Simulation summary

compound & symmetry & functional & remark & result & observed \\
\hline
BAs, doped with 10^19.6 cm⁻³ Be, grown at 900 °C with anion share 0.35 & - & VASP (PBEsol with hybrid band edges) & in holes, at the solubility limit & log10 of the doping limit per cubic centimeter 19.22 & - \\
Al1 Re1 Si1 & P4/nmm & r2SCAN & - & density ρ 9.89 g/cm3; energy relative to the most stable decomposition products -126 meV per atom; cohesion energy 5.79 eV per atom & - \\
In2 Li4 O5 & Cmmm & r2SCAN & - & net spin moment 0.00 μB per atom & - \\
Al8 As9 Zn1(101) surface & Imm2 & r2SCAN & - & surface formation energy 0.90 J/m² & - \\
C1 I2 Y2 & P-3m1 & HSE06 & - & net spin moment 0.00 μB per atom & - \\
F–Si(O)(O)–CH2–Si–OH dimer system subjected to +0.5% applied strain & - & VASP (PBE, half hole) & - & O 1s CLS 0.02 eV; right-atom Si 2p core level shift 1.24 eV & - \\
delafossite CuCoO2 & - & r2SCAN & - & E_f -1.11 eV per atom & - \\
orthorhombic Ba2In2O5 & - & r2SCAN & - & atomic volume 17.0 Å^3/atom & volume = 16.97 Å³/atom (diffraction) \\